B33 CoZr, treated as non-magnetic / r2SCAN / shear modulus 27 GPa / Young modulus 77 GPa [observed: CoZr (Pm-3m): shear modulus = 49.2 GPa (polycrystal, 296 K, ultrasonic), Young's modulus = 132 GPa (polycrystal, 296 K, ultrasonic)]
tetragonal PdSrSi3 in No. 107 / r2SCANh / ρ 5.01 g/cm^3
LaAuAl in P-6m2 / r2SCAN / net magnetic moment μ 0.0 μ_B/atom
neighborite (MgNaF3) / PBE / computed bandgap energy 6.7 eV
orthorhombic C3S2Cl4 in No. 63 / r2SCAN+D4 / V/N 23 Å3/atom
orthorhombic GaKCs2As2 in No. 72 / DD-r2SCANH with spin-orbit coupling / DD-r²SCANH Eg(min. direct) − Eg(fundamental) 0.08 eV
NaTaO3 in Fd-3m / r2SCAN / V/N 14 Å3/atom [observed: NaTaO3 (Pnma): volume = 11.74 Å³/atom (diffraction)]
cubic AuYRa2O6 in No. 225 / TASK / computed bandgap energy 2.0 eV
monoclinic Na2C3O7 in No. 5 / r2SCAN / net magnetic moment μ 0.0 μ_B/atom
CsSbF6 in P63mc / HSE06 / computed smallest valence-to-conduction band separation at the same k-point 8.17 eV / ρ 2.91 g/cm^3 / decomposition energy (negative if stable) 31 meV/atom
RaSi2O3S2 in Cmc21 / HSE06 / computed smallest valence-to-conduction band separation at the same k-point 4.85 eV
orthorhombic SrSeO3 in No. 62 / r2SCAN / ρ 4.65 g/cm^3 / decomposition energy (negative if stable) -129 meV/atom / cohesive energy per atom 4.62 eV per atom
orthorhombic FeMoO5P in No. 62 / r2SCAN+U / V/N 12 Å3/atom
SrNbO2N in Pmc21 / r2SCANh / E_form -2.6 eV per atom
tetragonal CoGdSi3 in No. 107 / PBE / computed bandgap energy 0.0 eV
La2GeI2 in P-3m1 / PBE / ρ 4.86 g/cm^3 / decomposition energy (negative if stable) -21 meV/atom / cohesive energy per atom 4.27 eV per atom
tetragonal InTlS2 in No. 119 / r2SCAN / computed smallest valence-to-conduction band separation at the same k-point 2.04 eV [observed: InTlS2 (monoclinic layered, C2/c): smallest direct gap = 2.28 eV (300 K, optical measurements)]
tetragonal ZnK2PH in No. 107 / r2SCAN / net magnetic moment μ 0.0 μ_B/atom
tetragonal FeTa2B2 in No. 127 / PBE / K0 265 GPa
orthorhombic ZnTmCsTe3 in No. 63 / PBE / ρ 5.61 g/cm^3 / decomposition energy (negative if stable) -28 meV/atom [observed: density = 5.955 g/cm³ (orthorhombic, 153 K, calculated from X-ray cell)]
MgZr2N2Cl4 in P-3m1 / derived from G0W0 with the Bethe-Salpeter equation (from r2SCAN) / computed optical bandgap mismatch relative to a target of 4.4 eV 1.63 eV
AgAsSe2 in R-3m / r2SCAN / E_form -0.1 eV per atom [observed: AgAsSe2 (phase not stated): formation enthalpy = -54.4 kJ/mol (298 K, EMF)]
orthorhombic CsPO3 in No. 20 / r2SCAN / E_form -2.4 eV per atom [observed: CsPO3 (P21/c): formation enthalpy = -1241 kJ/mol (298.15 K, National Bureau of Standards evaluation)]
NiO in Fm-3m / HSE06 / V/N 9 Å3/atom [observed: volume = 9.08 Å³/atom (diffraction)]